Simulation summary

monoclinic zirconium aluminum silicide (Zr2AlSi2) (C2/c)
functional: r2SCAN
electrical resistivity at 300 K: 28 uOhm cm

rhombohedral Al4CdAs4Se (R3m)
functional: PBEsol
bulk modulus B: 68 GPa

hexagonal barium zinc germanide (BaZnGe) (P63/mmc), +1.6% equibiaxial strain in (0001)
functional: r2SCAN
density of states within about 0.2 eV of the Fermi energy: 0.148 states/eV per atom
strain energy: 3.929 meV per atom
mean in-plane stress σ∥ (positive = tensile): 1.478 GPa

monoclinic ZrTeS4 (P2/m)
functional: LDA
remark: doubtful
average electron effective mass: 0.27 m0

NiCrF6 (R-3)
functional: PBEsol
magnetic moment per atom: 0.0 μB/atom

triclinic zinc thallium fluoride (ZnTlF6) (P-1), using the HgTlF6 cell parameters
functional: rVV10
density of states within about 0.2 eV of the Fermi energy: 0.835 states/eV per atom

cubic Sc-Hf-Mo compound ScHfMo4 (F-43m)
functional: SOGGA
V/N: 17 Å^3/atom

tetragonal Cd-Zr-Zn compound CdZrZn (P4/nmm)
functional: HSE06
density of states within about 0.4 eV of the Fermi energy: 0.428 states/eV per atom

Ga2Al4P3As3 (P3m1)
functional: PBEsol
average electron effective mass: 0.29 m0

TiP-type ZrAs, under +1.8% shear between [11-20] and [0001]
functional: HSE12
computed VBM–CBM gap: 0.0 eV
measured: unstrained ZrAs (P63/mmc): band gap 0 eV (metallic, no gap)

α-PbO2-type MgH2, initial structure: Pbcn
functional: PBEsol
ΔHf: -0.2 eV atom⁻¹
measured: MgH2 (TiO2 type, P42/mnm): formation enthalpy -17.79 kcal/mol, or -0.2572 eV/atom

trigonal strontium calcium selenide (SrCa2Se3) (P-3m1)
functional: r2SCAN
ΔHf: -2.3 eV atom⁻¹

orthorhombic sodium silver oxide (Na3AgO2) (Ibam)
functional: PBEsol
remark: without LO-TO splitting
maximum zone-center phonon frequency (no LO-TO splitting): 478 cm-1

monoclinic rubidium sodium thorium oxide (Rb2Na2ThO4) (C2/m)
functional: r2SCAN
ΔHf: -2.3 eV atom⁻¹

rhombohedral barium scandium bismuth oxide (Ba2ScBiO6) (R-3)
functional: r2SCAN
remark: doubtful
V/N: 15 Å^3/atom

tetragonal strontium platinum hydride (Sr2PtH4) (I4/mmm)
functional: HSE06
remark: without LO-TO splitting
maximum zone-center phonon frequency (no LO-TO splitting): 2054 cm-1